When ordered In$_{0.5}$Al$_{0.5}$Au in P4/mmm is calculated with PBEsol, the calculated bandgap energy is 0.0 eV.
When half-Heusler HfPbPt is calculated with r2SCAN0, the calculated E$_g$ (direct) is 2.312 eV.
When AgGa$_3$Sr$_2$ in Pmm2 is calculated with PET-OMAD-S (machine-learned potential), the min. optical phonon freq. at Γ (imag. as negative) is 67.99 cm-1.
When Br$_6$SrTh in R$\bar{3}$ is calculated with PBEsol, the min. optical phonon freq. at Γ (imag. as negative) is 33.11 cm-1, the ⟨ε$_∞$⟩ is 3.463, the direction-averaged n(0) is 1.861 and the refractive index difference n$_e$ − n$_o$ is 0.008.
When N$_4$Ti$_3$ in R$\bar{3}$m is calculated with mTASK (remark: doubtful: the gap is so narrow that the bands may be inverted), the harmonic mean of the directional hole effective masses is 0.197 mₑ.
We ran PBEsol on BGa$_3$Ta$_3$ in Imm2 and found that its density of states N(E) averaged over approximately E$_F$ ± 0.4 eV is 0.358 states/eV per atom and its maximum zone-centre phonon frequency ω$_{max}$ of the modelled cell is 639.3 cm-1.
We ran PBEsol on Bi$_2$CeLi$_3$ in P$\bar{3}$m1 (remark: without LO-TO splitting) and found that its highest optical phonon frequency at Γ is 368 cm-1.
When PPdY in F$\bar{4}$3m is calculated with M06, the calculated bandgap energy is 1.6 eV.
When ordered InGa$_{0.5}$Al$_{0.5}$Sb$_{0.5}$As$_{2.5}$ in Cm is calculated with LDA, the ΔE$_f$ is -0.1 eV atom⁻¹.
We ran r2SCAN on Al$_3$AsInN$_3$ in P3m1 and found that its ρ$_{calc}$ is 4.544 g/cm^3, its mean nearest-neighbor separation is 1.997 Å, its length of lattice vector a is 3.401 Å, its lattice parameter c is 11.41 Å and its average of the 4 shortest interatomic distances from the N site is 2.039 Å.
When CsK$_3$Rb$_2$S$_2$Se$_3$Te in P1 is calculated with vdW-DF3-opt1, the harmonic mean of the directional hole effective masses is 2.264 mₑ.
We ran HSE06 on Ti$_2$Zn in P6$_3$/mmc (lattice parameters set to Ti$_2$Al values) (remark: doubtful: the cells may be in different spin or electronic states, so their differences needn't come from the stated change) and found that its net magnetic moment μ is 0.7 μB/atom.
When Au$_2$Ba$_2$Sn in Immm (under biaxial strain of -1.5% in the (100) plane) is calculated with PBEsol, the calculated bandgap energy is 0.0 eV.
We ran HSE06 on N$_4$NbTa$_2$Zr in Pmm2 and found that its density of states N(E) averaged over approximately E$_F$ ± 0.2 eV is 0.275 states/eV per atom.
When Cs3ClI2 in P-3m1 is calculated with PBEsol, the average electron effective mass is 0.35 mₑ.
We ran r2SCAN on BrK$_2$NaO in P4/mmm and found that its ΔE$_f$ is -1.6 eV atom⁻¹.
In the lab, AlAs (F-43m) shows a band gap of 2.16 eV (cubic, indirect). When zinc-blende AlAs in F$\bar{4}$3m is calculated with HSE06, the calculated bandgap energy is 2.1 eV.
As measured, NiSi2 (Fm-3m) has a plasma energy of 4.6 eV (Drude fit to optical constants). When fluorite-type NiSi$_2$ is calculated with PBEsol, the density of states N(E) averaged over approximately E$_F$ ± 0.2 eV is 0.295 states/eV per atom, the average Fermi velocity is 6.591 10⁵ m/s, the free-carrier plasma energy averaged over all directions is 5.545 eV and the directionally averaged resistivity–mean free path product is 12.84 10⁻¹⁶ Ω m².
We ran SCAN+rVV10 on ordered Au$_2$AgZn$_{0.5}$Cd$_{0.5}$ in I4/mmm (uniaxial [110] strain of +1%) and found that its density of states N(E) averaged over approximately E$_F$ ± 0.2 eV is 0.275 states/eV per atom.
When ordered Hf$_{0.25}$Zr$_{0.75}$S$_{0.25}$Se$_{1.75}$ in P3m1 is calculated with HSE06+D3(BJ), the ΔE$_f$ is -1.6 eV atom⁻¹.
When Co$_5$Ta in Cmmm is calculated with PBEsol, the longitudinal sound speed in the polycrystalline material is 5.872 km/s, the transverse acoustic velocity v$_T$ in polycrystalline form is 3.159 km/s and the Debye characteristic temperature from elastic data is 468.4 K.
We ran PBEsol on ScZn2 in P-62m and found that its 300 K lattice-scattering resistivity in the basal plane is 60.57 μΩ-cm, its phonon resistivity ρ$_{ph}$ parallel to c at T = 300 K is 22.49 μΩ-cm, its λ is 0.364 and its conduction-electron mean free path at 300 K is 5.391 nm.
We ran r2SCAN on Mo$_2$Si in P$\bar{3}$m1 and found that its ρ$_{calc}$ is 8.362 g/cm^3, its mean nearest-neighbor separation is 2.635 Å, its length of lattice vector a is 4.310 Å, its lattice parameter c is 2.716 Å and its average of the 14 shortest interatomic distances from the Si site is 2.837 Å.
When Mo$_2$Ti$_3$ in R$\bar{3}$m (under biaxial strain of -1% in the (0001) plane) is calculated with EAM (force field), the E(ε) − E(0) is 3.396 meV atom⁻¹ and the average in-plane normal stress (+ tensile, − compressive) is -3.247 GPa.